HSE06 run on BaSiN2 (I-42d, #122) (remark: without LO-TO splitting) finished: highest zone-center phonon frequency = 1004 cm⁻¹
r2SCAN run on FeCr3Mo2 (R-3m, #166), under 4 GPa (remark: without LO-TO splitting) finished: highest zone-center phonon frequency = 392 cm⁻¹
r2SCAN run on Ta2NbCN2 (Pm), +4.5% shear strain between [100] and [010] (remark: without LO-TO splitting) finished: highest zone-center phonon frequency = 735 cm⁻¹
r2SCAN run on Ga2InPdLa (I-4m2, #119), in the unit cell of LaPdHgGa2 (remark: without LO-TO splitting) finished: highest zone-center phonon frequency = 246 cm⁻¹
PET-OMAD-S (machine-learned potential) run on Al5N2P3 (R3m, #160), uniaxial [11-20] strain of -2.4% (remark: without LO-TO splitting) finished: highest zone-center phonon frequency = 674 cm⁻¹
PBEsol run on AgSbF6 (R-3, #148), under 12 GPa (remark: without LO-TO splitting) finished: highest zone-center phonon frequency = 650 cm⁻¹
PET-MAD-S 1.6 (machine-learned potential) run on BaPt2Zn3 (P6/mmm) (remark: without LO-TO splitting) finished: highest zone-center phonon frequency = 207 cm⁻¹
r2SCAN run on ordered Hg0.5Zn0.5S0.75Te0.25 (P3m1, #156) (remark: without LO-TO splitting) finished: highest zone-center phonon frequency = 319 cm⁻¹
LDA run on ordered SnS0.5Se0.25Te0.25 (P4mm, #99) (remark: without LO-TO splitting) finished: highest zone-center phonon frequency = 200 cm⁻¹
PBEsol run on Cu4Zn5 (I4/mmm, #139) (remark: without LO-TO splitting) finished: highest zone-center phonon frequency = 205 cm⁻¹
HSE06+D3 run on β-GaS (P63/mmc) (remark: without LO-TO splitting) finished: highest zone-center phonon frequency = 370 cm⁻¹ [experiment: highest zone-centre phonon 357.6 cm⁻¹ (β, 298 K, A1g mode, Raman)]
optB88-vdW run on InPd2Cu (Fm-3m, #225), in the unit cell of HfPd2In (remark: without LO-TO splitting) finished: highest zone-center phonon frequency = 135 cm⁻¹
PBEsol run on AlB4N5 (I-4m2, #119), (001) in-plane biaxial strain of -0.75% (remark: without LO-TO splitting) finished: highest zone-center phonon frequency = 1202 cm⁻¹
rev-vdW-DF2 run on 2H-WSe2 (remark: without LO-TO splitting) finished: highest zone-center phonon frequency = 300 cm⁻¹ [experiment: highest zone-centre phonon 310 cm⁻¹ (resonant Raman scattering)]
PET-OMat-S (machine-learned potential) run on ordered Hf0.5Ti0.5Rh3 (P4/mmm, #123) (remark: without LO-TO splitting) finished: highest zone-center phonon frequency = 217 cm⁻¹
r2SCAN run on SbGaPAs (R3m) (remark: without LO-TO splitting) finished: highest zone-center phonon frequency = 380 cm⁻¹
HSE06+D3(BJ) run on TaSnTiSe6 (P3m1, #156) (remark: without LO-TO splitting) finished: highest zone-center phonon frequency = 332 cm⁻¹
HSEsol run on ordered MgS0.25Se0.25Te0.5 (Cm, #8) (remark: without LO-TO splitting) finished: highest zone-center phonon frequency = 342 cm⁻¹
HSE06 run on Ag2Hf (P4/nmm, #129), under 5 GPa (remark: without LO-TO splitting) finished: highest zone-center phonon frequency = 177 cm⁻¹
PET-MAD-S 1.6 (machine-learned potential) run on CaYC4 (Cmmm), +1% uniaxial strain along [001] (remark: without LO-TO splitting) finished: highest zone-center phonon frequency = 1837 cm⁻¹
r2SCAN run on zinc-blende GaAs, strained +1.5% in shear between [110] and [001] (remark: without LO-TO splitting) finished: highest zone-center phonon frequency = 268 cm⁻¹ [experiment: unstrained GaAs (F-43m): highest zone-centre phonon 267.5 cm⁻¹ (zone-centre TO phonon)]
PBEsol run on Al2Ga5P3Sb4 (R3m, #160), under 4.5 GPa (remark: without LO-TO splitting) finished: highest zone-center phonon frequency = 462 cm⁻¹
r2SCAN run on wurtzite AlN (P6_3mc, #186), strained +0.75% in shear between [0001] and [1-100] (remark: without LO-TO splitting) finished: highest zone-center phonon frequency = 742 cm⁻¹ [experiment: AlN (F-43m): highest zone-centre phonon 646 cm⁻¹ (film, infrared spectroscopic ellipsometry)]
AM05 run on HfZr2 (P6/mmm), -0.5% biaxial strain in the (0001) plane (remark: without LO-TO splitting) finished: highest zone-center phonon frequency = 171 cm⁻¹